Crystal & Space group & System & Functional & Remark & Result & experiment \\
\hline
ZnInAlTe₄ & I4̄, no. 82 & - & PET-MAD-S 1.6 (machine-learned potential) & - & bulk modulus K 29 GPa & - \\
MgSc₂Pt₂ & Immm, no. 71 & - & PET-OMat-S (machine-learned potential) & without LO-TO splitting & highest-frequency Γ mode without LO–TO splitting 342 cm^-1 & - \\
AuCrS₂ & R3̄m, no. 166 & -1% biaxial strain in the (10-10) plane & r²SCAN & - & cell volume per atom 19.1 Å^3/atom & unstrained AuCrS2 (R3m): volume 18.78 Å³/atom (diffraction) \\
Hf₂CP & P6₃/mmc, no. 194 & - & GGA-PBEsol & - & DOS near EF (about ±0.2 eV) 0.418 states/eV per atom; isotropic shear modulus μ (Hill approximation) 132.1 GPa; E_VRH 323.2 GPa; C11 324.2 GPa; C12 99.04 GPa; C13 134.3 GPa & - \\
CsNa₂As & R3̄m, no. 166 & - & DFT-LDA & - & ΔEf -0.45 eV/atom & - \\
Ga4Al2Sb5As & C222 & - & PET-MAD-S 1.6 (machine-learned potential) & - & cell volume per atom 22.7 Å^3/atom & - \\
BaSr₃Ca₂O₆ & C2/m, no. 12 & - & GGA-PBEsol & - & bulk modulus K 93 GPa & - \\
MgTiRhAl & F4̄3m, no. 216 & - & r²SCAN & - & hole conductivity effective mass (directional harmonic mean) 0.980 m₀ & - \\
Cd₂MnCl₆ & P3̄1m, no. 162 & - & r²SCAN+rVV10 & - & density 3.787 g/cc; mean nearest-neighbour distance 2.563 Å; lattice parameter a 6.541 Å; c lattice constant 5.827 Å; mean Cl–neighbor distance (3 nearest neighbors) 2.603 Å & - \\
LiZnSH & R3̄m, no. 166 & - & GGA-PBEsol & - & elastic-constant Debye temperature TD 382.5 K & - \\
KNi2Se2 & I4/mmm & at 12 GPa & GGA-PBEsol & - & basal-plane ρe-ph at 300 K 61.51 micro-ohm cm; phonon resistivity ρph parallel to c at T = 300 K 120.1 micro-ohm cm; electron-phonon coupling constant λ 0.768; electronic mean free path ℓ at 300 K 2.041 nm & KNi2Se2 (I4/mmm) at ambient pressure: resistivity 350 μΩ cm (polycrystal, 295 K) \\
MgGeP₂O₈ & C2/m, no. 12 & - & GGA-PBEsol & - & cell volume per atom 10.6 Å^3/atom & - \\